First-principles data

Task: estimate the GGA-PBEsol result for tetragonal Hf2ZrTiO8 (I-42m).
Answer: calculated smallest direct gap 3.486 eV

Task: estimate the PET-OMat-S (machine-learned potential) result for orthorhombic IrNi5 (Cmmm).
Answer: B_0 214 GPa

Task: estimate the HSE06 result for monoclinic Au7In2Ga2 (C2/m) (under an applied pressure of 5 GPa).
Answer: mean density of states in a window of roughly ±0.4 eV centred on E_F 0.235 states/eV per atom

Task: estimate the GFN1-xTB (tight binding) result for rhombohedral RuCo2Ni2Si10 (R3m) (under an applied pressure of 12 GPa).
Answer: cell volume per atom 14 Å³/atom

Task: estimate the GGA-PBEsol result for tetragonal YPtPO (P4/nmm) (in the unit cell of LaPtPO).
Answer: reflectance (589 nm) 26.40 %, real part of the complex refractive index at 589 nm 3.054, extinction coefficient at 589 nm 0.403, real part of the complex refractive index at 193 nm 2.137 and extinction coefficient at 193 nm 1.486

Task: estimate the r²SCAN result for monoclinic La7YO12 (Pm) (under an applied pressure of 12 GPa).
Answer: largest Y–ligand distance in the first coordination shell 2.535 Å and volume change -8.023 %

Task: estimate the r²SCAN result for monoclinic GeGaF5 (C2/c).
Answer: optical transition energy (median) 9.539 eV

Task: estimate the PET-OMat-S (machine-learned potential) result for rambergite (MnS) (under an applied pressure of 2 GPa) (remark: not the ground state).
Answer: cell volume per atom 22 Å³/atom
Measurements on MnS (F-43m) at ambient pressure find a volume of 21.95 Å³/atom (diffraction).

Q: What does GGA-PBEsol give for orthorhombic Ag2InF5 (Cmcm) (under biaxial strain of +1% in the (010) plane, other dimensions fixed)?
A: The reciprocal of the direction-averaged inverse hole effective mass is 3.207 mₑ.

Task: estimate the HSE06 result for orthorhombic ScCrO4 (Cmcm).
Answer: maximum site-projected spin moment 0.949 μB

Task: estimate the BEEF-vdW result for ScTi3N4 (P63/mmc) (remark: doubtful: it includes the strain energy of another functional's geometry).
Answer: ΔE_f -1.7 eV/atom

Q: What does r²SCAN give for cubic TaIrCuIn (F-43m)?
A: The ΔE_f is -0.3 eV/atom.

Q: What does GAM give for rhombohedral TiV3C3 (R3m)?
A: The mean density of states in a window of roughly ±0.2 eV centred on E_F is 0.708 states/eV per atom.

Task: estimate the LDA result for tetragonal Hg4S2SeTe (I-42m).
Answer: cell volume per atom 27 Å³/atom

Task: estimate the r²SCAN result for AgCdAlTe3 (Cm) (+0.8% biaxial strain in the (001) plane).
Answer: conduction-band effective mass 0.12 mₑ

Task: estimate the MACE-MPA-0 (machine-learned potential) result for hexagonal Cs4RbKBi2 (P-6m2).
Answer: cell volume per atom 57 Å³/atom